At the WC level, tetragonal Zr2Nb (space group P4/nmm, no. 129) shows a near-Fermi-level density of states (DOS, window half-width ≈ 0.2 eV) of 1.474 states/eV per atom.
At the r2SCAN+SOC level, Ge substituting for Ga in trigonal AgZnGa (space group P3m1, no. 156) (on 1 of 9 sublattice sites) (remark: doubtful) shows a near-Fermi-level density of states (DOS, window half-width ≈ 0.4 eV) of 0.322 states/eV per atom.
According to DFT-r2SCAN, the (100) surface of YCu2Zn (space group Pnma) (6.8 Å film) has a near-Fermi-level density of states (DOS, window half-width ≈ 0.2 eV) of 0.503 states/eV per atom.
According to DFT-HSE06, Mn substituting for Pb in alpha-plumbous oxide (on 1 of 16 sublattice sites) (remark: doubtful: the run may have ended in a false, metastable or unconverged electronic or spin state) has a calculated largest energy gap near the Fermi level of 1.597 eV, a calculated HOMO-LUMO energy gap ΔEHL of 0.459 eV, a total spin moment per cell of 3 Bohr magnetons and a largest local spin magnetic moment μ_spin of 3.157 Bohr magnetons. When undoped PbO (α-PbO litharge, tetragonal, P4/nmm) is measured, the band gap is 1.92 eV.
At the DFT-r2SCAN level, Cu substituting for Ru (site 1 of 4) in orthorhombic Ru7CoAl8 (space group Cmmm, no. 65) (on 1 of 14 sublattice sites) shows a near-Fermi-level density of states (DOS, window half-width ≈ 0.4 eV) of 0.630 states/eV per atom.
According to PBEsol+U, Ta substituting for In in CuAu-ordered copper indium disulfide (on 1 of 8 sublattice sites) has a calculated largest energy gap near the Fermi level of 0.566 eV and a calculated HOMO-LUMO energy gap ΔEHL of 0.000 eV. In the lab, undoped CuInS2 (chalcopyrite, I-42d) shows a band gap of 1.55 eV (single crystal, 4.2 K, photoluminescence).
According to r2SCAN+D3(BJ), neutral N in an interstitial position in tetragonal MgRhCu2 (space group P4/mmm, no. 123) (32-atom supercell) has a near-Fermi-level density of states (DOS, window half-width ≈ 0.4 eV) of 0.381 states/eV per atom.
At the DFT-r2SCAN level, chalcopyrite CuGaTe2 (space group I-42d) shows a lattice parameter a of 6.032 Å and a lattice parameter c of 12.02 Å. In the lab, it shows a = 5.994 Å (chalcopyrite).
At the DFT-HSE06 level, N substituting for O (site 1 of 7) in Y3TaO7 (space group P-1) (1 in 28) shows a lattice parameter a of 6.312 Å, a lattice constant b of 6.453 Å, a lattice parameter c of 7.535 Å, an avg. dopant–NN distance of 2.066 Å and a relative change in mean atomic volume of 0.229 %.
At the rVV10 level, Fe substituting for Ti in TiSn3SSe7 (space group P3m1) (1 in 4) (remark: doubtful: the moment doesn't fit the electron count, so bands are partly filled on this k-mesh) shows a total spin moment per cell of 3.527 Bohr magnetons and a largest local spin magnetic moment μ_spin of 2.711 Bohr magnetons.
According to PET-OMat-S (machine-learned potential), the tetragonal TiCoPtGa(100) surface (space group I-4m2, no. 119) (5.8 Å thick) has a specific surface energy of 1.95 J/m².
According to DFT-PBEsol, a neutral H interstitial in MgRhNiIn (space group F-43m) (32-atom cell, from the pure elements) has a formation energy E_f of 0.15 eV.